1. PtFeCo (space group I4mm): DFT-PBE resistivity times mean free path, ρλ (mean over directions) 8.481 10⁻¹⁶ Ω m², resistivity times mean free path, ρλ (in the basal plane) 6.930 10⁻¹⁶ Ω m², resistivity times mean free path, ρλ (along c) 15.36 10⁻¹⁶ Ω m²
2. B4 Co1 Fe2 Ni1 (space group Pm, #6): MACE-MPA-0 (machine-learned potential) (remark: without LO-TO splitting) top optical phonon 715 cm⁻¹
3. LiGaO2 (lithium metagallate) (space group P4/mmm, #123), +1.6% strain applied along the [001] axis: HSE06@PBE calculated band gap 2.93 eV [experiment: unstrained LiGaO2 (Pna21): band gap = 5.6 eV (powder, optical band gap)]
4. Cr1 N2 Nb2 W1 (space group P4mm, #99): DFT-PBE volume 11.9 Å³ per atom
5. Ag5 Al1 Sc2 (space group R-3m, #166), at the lattice parameters of La2Ag5Al: DFT-PBE mean distance to the nearest neighbour 2.935 Å, mean distance from the Sc site to its 14 nearest neighbours 3.305 Å
6. w-boron nitride (space group P63mc, #186), (0001) in-plane biaxial strain of -2.25%, no out-of-plane cell relaxation: GFN1-xTB (tight binding) energy relative to the unstrained cell 21.21 meV/atom, mean in-plane stress, positive in tension -26.91 GPa
7. MnFePtNi (space group Pmmm), +2.4% biaxial strain in the (010) plane, other dimensions held: DFT-PBEsol density of states within about 0.2 eV of the Fermi level 1.055 states/eV per atom, mean Fermi velocity 2.941 10⁵ m/s, spin polarisation near the Fermi level -54.30 %, largest spin moment on one atom 3.433 μB
8. W2SeTe3 (space group P3m1): HSE06@PBE calculated band gap 1.11 eV
9. InGaPAs (space group R3m): DFT (LDA) energy of formation -0.28 eV per atom
10. CdSiN2 (space group P-6m2), on the lattice of ZnSiN2: PBE+D2 density of states within about 0.2 eV of the Fermi level 0.343 states/eV per atom, mean Fermi velocity 5.589 10⁵ m/s
11. Cu2O (space group Pn-3m): PBE+D3(BJ) mean electron mass 0.94 electron masses [experiment: electron mass = 0.99 m_e (cuprite)]
12. Cu1 O2 Pb1 (space group P4/mmm, #123): DFT-PBEsol elastic constant C13 77.86 GPa, elastic constant C33 135.2 GPa, elastic constant C44 37.67 GPa, Poisson's ratio (Hill average) 0.325, longitudinal speed of sound in a polycrystal 4.510 km/s, transverse speed of sound in a polycrystal 2.298 km/s